Calculated properties

Compound & Symmetry & System & measured & Method & Remark & Calculated band gap [eV] \\
\hline
SnSSe & Cm & +2% isotropic strain within the (001) plane & SnSSe (alloy, P-3m1): band gap = 1.59 eV (nanostructure, diffuse reflectance) & LDA & - & 0.7 \\
MnFePd$_{3}$Co$_{3}$ & Amm2 & - & - & GGA-PBEsol & - & 0.0 \\
ordered W$_{0.25}$Mo$_{0.75}$S$_{2}$ & Pmm2 & +2.4% isotropic strain within the (001) plane & - & GFN1-xTB (tight binding) & doubtful: it relaxed to a cell whose proportions differ from the given one's by over 8% & 0.9 \\
ordered ZnS$_{0.25}$Se$_{0.375}$Te$_{0.375}$ & Pm & -4.5% isotropic strain within the (001) plane & - & GGA-PBE & - & 0.2 \\